When HfTiSi [P4/nmm] (uniaxial [110] strain of +0.8%) is calculated with MACE-MPA-0 (machine-learned potential), the cell volume per atom is 17.2 Å^3/atom.
When TiPd$_4$ [I4/m] is calculated with HSEsol, the cell volume per atom is 14.4 Å^3/atom.
We ran PET-OMAD-S (machine-learned potential) on CaAu2GaAl [I-4m2] and found that its cell volume per atom is 20.0 Å^3/atom.
When SrPd2Pt2Ag [Imm2] is calculated with GGA-PBEsol, the cell volume per atom is 18.0 Å^3/atom.
We ran BEEF-vdW on BaTeSe$_2$ [P4mm] and found that its cell volume per atom is 32.8 Å^3/atom.
We ran MACE-MPA-0 (machine-learned potential) on In$_2$Ge$_2$ScGaTe$_6$ [C2] and found that its cell volume per atom is 29.5 Å^3/atom.
When Sn$_3$Ge$_8$Pb [P3m1] (-1.5% (11-20) biaxial strain) is calculated with r²SCAN+rVV10, the cell volume per atom is 26.3 Å^3/atom.
We ran optPBE-vdW on AgMg$_2$GaTe$_4$ [I-42m] and found that its cell volume per atom is 33.3 Å^3/atom.
We ran r2SCAN meta-GGA on AlB$_5$N$_6$ [P3m1] and found that its cell volume per atom is 6.6 Å^3/atom.
We ran r2SCAN meta-GGA on Cd2MgSeTe2 [C2] and found that its cell volume per atom is 27.9 Å^3/atom.
We ran r2SCAN meta-GGA on zincblende copper(I) iodide and found that its cell volume per atom is 27.3 Å^3/atom. As measured, CuI (F-43m) has a volume of 27.74 Å³/atom (diffraction).
When Cd$_2$Zn$_3$S$_4$Se [Imm2] is calculated with DFT-LDA, the cell volume per atom is 21.3 Å^3/atom.
When BaPb$_3$Ga$_4$O$_{10}$ [P1] is calculated with GGA-PBEsol, the cell volume per atom is 15.3 Å^3/atom.
When PbAg2Se2 [P-3m1] is calculated with BLYP, the cell volume per atom is 27.3 Å^3/atom.
When rocksalt gallium nitride (-2% (111) biaxial strain) is calculated with PET-OMat-S+D3(BJ) (machine-learned potential), the cell volume per atom is 9.2 Å^3/atom. Measurements on unstrained GaN (P63mc) find a volume of 11.52 Å³/atom (diffraction).
When Al3Rh3NiPd2Zn3 [Imm2] is calculated with GGA-PBEsol, the cell volume per atom is 13.1 Å^3/atom.